Computed values

Formula & Space group & Case & Functional & Remark & Result & experiment \\
\hline
CsMoCl6 & R-3m & - & PBEsol & - & E$_{f}$ -1.22 eV/atom & - \\
Nb$_{3}$B$_{3}$C & Cmcm & - & PBE & - & volume per atom 10.5 Å3/atom & volume 10.47 Å³/atom (diffraction) \\
Sc$_{2}$Ni$_{2}$Sn & P4/mbm & - & r2SCAN, quasi-harmonic to first order & - & direction-averaged linear expansion coefficient α$_{L}$(300 K) computed with the r2SCAN functional 13.0 10⁻⁶/K; mean α$_{L}$ (r²SCAN, 300–1000 K) 13.5 10⁻⁶/K; r2SCAN-calculated mean Grüneisen constant at 300 K 1.79; r2SCAN thermal pressure coefficient at 300 K 4.24 MPa/K & - \\
RbCu2VO5 & P4mm & - & r2SCAN & - & net magnetic moment μ 0.00 μB per atom & - \\
PbPtF$_{6}$ & R$\bar{3}$ & - & PBE & - & computed E$_{g}$^dir 2.27 eV & - \\
Lu4Ir7Ge4B2 & I4/mmm & - & PBE & - & E$_{f}$ -0.69 eV/atom & - \\
CsLiWO4 & I-4 & - & PBE & - & volume per atom 22.8 Å3/atom & - \\
Lu$_{6}$Ni$_{9}$Zn$_{14}$ & Fm$\bar{3}$m & - & r2SCAN & - & E$_{f}$ -0.39 eV/atom & - \\
goethite (ferric oxyhydroxide) & - & - & r2SCAN+U & - & E$_{f}$ -1.49 eV/atom & formation enthalpy -559.3 kJ/mol (goethite (α), 298 K) \\
Na2Pt3S4 & R-3m & - & HSE06 & - & net magnetic moment μ 0.00 μB per atom & - \\
Ra$_{2}$P$_{2}$PoS$_{5}$ & P$\bar{1}$ & - & r2SCAN+D4 & - & E$_{f}$ -1.21 eV/atom & - \\
Li4BeZnGe2 & R3m & - & r2SCAN & - & volume per atom 13.2 Å3/atom & - \\
SbSI & Pnma & - & HSE06 & - & computed bandgap energy 1.98 eV & band gap 1.89 eV (paraelectric orthorhombic Pnma, single crystal, 300 K, optical absorption spectroscopy) \\
strontium lutetium oxide & Pnma & - & r2SCANh & - & net magnetic moment μ 0.00 μB per atom & - \\
Li2CoZrO4 & I-4m2 & - & r2SCAN & - & computed E$_{g}$^dir 1.26 eV & - \\
Cs$_{2}$HgSnPo$_{4}$ & C2 & - & r2SCAN+rVV10 & - & modulus of rigidity 5 GPa; Young's modulus E 13 GPa & - \\
TiTa$_{4}$C$_{5}$ & I4/mmm & - & r2SCAN & - & volume per atom 10.9 Å3/atom & - \\
Sr2HfZrO6 & P21/c & - & HSE06 & - & computed E$_{g}$^dir 5.61 eV; density 6.55 g/cm^3; decomposition energy (negative if stable) 0 meV atom⁻¹ & - \\
La$_{4}$Gd$_{2}$Pb$_{2}$C & I4/mmm & - & r2SCAN+rVV10 & - & net magnetic moment μ 0.00 μB per atom & - \\
Fe$_{2}$BrF$_{5}$ & P4/mmm & - & r2SCAN & - & max. atomic moment 3.90 μ_B; magnetization 0.00 T; ferromagnetic stabilization energy relative to the lowest competing magnetic order -237 meV per magnetic atom & - \\
La3YN4 & P4/mmm & - & HSE06 & - & computed E$_{g}$^dir 0.67 eV & - \\
Ca$_{4}$Mn$_{4}$ScO$_{11}$ & P1 & - & r2SCAN+U & - & volume per atom 11.7 Å3/atom & - \\
ScFe$_{4}$Al$_{8}$ & I4/mmm & double counting: fixed, kelvin: 600 & PBEsol+DMFT at 600 K with a fixed double counting, paramagnetic & - & PM-state E$_{gap}$ (DMFT) 0.0 eV; ratio of the DMFT effective mass to the band mass 2.6; Sommerfeld parameter γ per f.u. in dynamical mean-field theory (DMFT) 136.4 mJ/(mol K²); largest PM-state long-lived site magnetic moment along one axis calculated with DMFT 1.0 μ_B; highest DMFT-calculated instantaneous local moment along the quantization axis 1.90 μ_B & - \\
Co$_{3}$Al$_{2}$Si$_{2}$ & Cmmm & - & r2SCAN & - & max. atomic moment 0.30 μ_B; abs(P(E$_{F}$)) 0.0 %; ferromagnetic stabilization energy relative to the lowest competing magnetic order 5 meV per magnetic atom & - \\
Ta$_{3}$WSe$_{4}$S$_{4}$ & R3m & - & r2SCAN+rVV10 & - & net magnetic moment μ 0.05 μB per atom & - \\
BaAg2MnV2O8 & P-3 & - & r2SCAN+U & the magnetic order is undecided & max. atomic moment 4.18 μ_B; magnetization 0.30 T; ferromagnetic stabilization energy relative to the lowest competing magnetic order 0.0 meV per magnetic atom & - \\
CaGa$_{2}$As$_{2}$ & R$\bar{3}$m & - & r2SCAN & - & density 4.77 g/cm^3; decomposition energy (negative if stable) -21 meV atom⁻¹; atomization energy per atom 3.48 eV/atom & CaGa2As2 (trigonal): density 4.793 g/cm³ (200 K, calculated from X-ray cell) \\
Li4UO5 & I4/m & - & r2SCAN & - & volume per atom 9.9 Å3/atom & - \\
Li$_{2}$CuTaSe$_{4}$ & Pma2 & - & r2SCAN+rVV10 & - & E$_{f}$ -0.94 eV/atom & - \\
ScMoO$_{4}$ & I4$_{1}$/a & - & r2SCAN & - & E$_{f}$ -2.79 eV/atom & - \\
cubic rubidium hexabromotellurate & - & - & rev-vdW-DF2 & - & E$_{f}$ -1.08 eV/atom & - \\
Cu$_{4}$SnS$_{5}$ & I$\bar{4}$m2 & - & r2SCAN & - & computed bandgap energy 0.00 eV & - \\